crystal, space group, case, experiment, functional, remark, result
NbCoGa2, P4/mmm, -2% uniaxial strain along [100], -, r²SCAN, -, lattice constant c 6.730 Å; density 8.725 g/cm³; mean distance to the nearest neighbour 2.554 Å; shortest distance from Nb to its first shell of neighbours 2.829 Å; longest distance from Nb to its first shell of neighbours 2.905 Å; mean transverse strain 0.651 %
rhombohedral Al4C3, R-3m, -0.5% uniaxial strain along [1-100], "unstrained Al4C3 (D71, R-3m): density = 2.95 g/cm³; unstrained Al4C3 (rhombohedral, R-3m): a = 3.325, c = 24.94 Å", r²SCAN, -, lattice constant c 24.94 Å; density 2.997 g/cm³; mean distance to the nearest neighbour 1.959 Å; shortest distance from C to its first shell of neighbours 1.914 Å; longest distance from C to its first shell of neighbours 2.168 Å; mean transverse strain 0.107 %
AgPbBrCl2, Pm, -, -, GGA-PBEsol, doubtful, lattice constant c 7.155 Å; mean distance to the nearest neighbour 2.677 Å; mean distance from Br to its nearest neighbour 2.822 Å
Ni7Al, I4/mmm, +0.75% biaxial strain in the (100) plane, -, r²SCAN, -, lattice constant c 14.14 Å; density 8.401 g/cm³; mean distance to the nearest neighbour 2.452 Å; shortest distance from Ni to its first shell of neighbours 2.438 Å; longest distance from Ni to its first shell of neighbours 2.521 Å; strain normal to the (100) plane -0.887 %
MgCN2, R-3m, -3% uniaxial strain along [11-20], "unstrained MgCN2 (R-3m): a = 3.273, c = 14.128 Å (powder X-ray diffraction)", r²SCAN, -, lattice constant c 14.17 Å; density 2.520 g/cm³; mean distance to the nearest neighbour 1.459 Å; shortest distance from N to its first shell of neighbours 1.225 Å; longest distance from N to its first shell of neighbours 1.225 Å; mean transverse strain 0.561 %
Ru2Al3, I4/mmm, -2% uniaxial strain along [100], -, r²SCAN, -, lattice constant c 14.35 Å; density 7.015 g/cm³; mean distance to the nearest neighbour 2.530 Å; shortest distance from Al to its first shell of neighbours 2.503 Å; longest distance from Al to its first shell of neighbours 3.096 Å; mean transverse strain 0.574 %
LuAgSSe, R-3m, +3% biaxial strain in the (11-20) plane, -, r²SCAN, -, lattice constant c 34.35 Å; density 7.146 g/cm³; mean distance to the nearest neighbour 2.675 Å; shortest distance from Se to its first shell of neighbours 2.733 Å; longest distance from Se to its first shell of neighbours 3.265 Å; strain normal to the (11-20) plane -4.000 %
LaNiBN, P4/nmm, -, c = 7.582 Å (tetragonal), r²SCAN, doubtful: two programs disagree under PBEsol, lattice constant c 7.414 Å
ScAlN2, R3m, -2% biaxial strain in the (11-20) plane, -, r²SCAN, -, lattice constant c 15.93 Å; density 3.413 g/cm³; mean distance to the nearest neighbour 1.923 Å; shortest distance from Sc to its first shell of neighbours 2.020 Å; longest distance from Sc to its first shell of neighbours 2.112 Å; strain normal to the (11-20) plane 1.625 %
Ga7P5As2, R3m, -, -, r²SCAN, doubtful: two programs disagree under PBEsol, lattice constant c 66.85 Å
Zn2Hg4Se5Te, P3m1, +3% biaxial strain in the (10-10) plane, -, r²SCAN, -, lattice constant c 21.99 Å; density 6.961 g/cm³; mean distance to the nearest neighbour 2.609 Å; shortest distance from Te to its first shell of neighbours 2.701 Å; longest distance from Te to its first shell of neighbours 2.817 Å; strain normal to the (10-10) plane -3.158 %
Re2STe3, P-3m1, -, -, r2SCAN+rVV10, doubtful: two programs disagree under rVV10, lattice constant c 26.39 Å
TeSe2, R-3m, +1% uniaxial strain along [1-100], -, HSE06+D3, -, lattice constant c 19.05 Å; density 5.587 g/cm³; mean distance to the nearest neighbour 2.791 Å; shortest distance from Te to its first shell of neighbours 2.791 Å; longest distance from Te to its first shell of neighbours 2.796 Å; mean transverse strain -0.266 %
Ca2Co3Au, R-3m, -1% biaxial strain in the (10-10) plane, -, r²SCAN, -, lattice constant c 13.79 Å; density 7.434 g/cm³; mean distance to the nearest neighbour 2.700 Å; shortest distance from Co to its first shell of neighbours 2.501 Å; longest distance from Co to its first shell of neighbours 3.295 Å; strain normal to the (10-10) plane 0.734 %
W2GaC, P63/mmc, at 6 GPa, -, r²SCAN, doubtful, lattice constant c 13.08 Å
BaSrPtSi, R3m, -, -, r²SCAN, doubtful: two programs disagree under PBEsol, lattice constant c 25.90 Å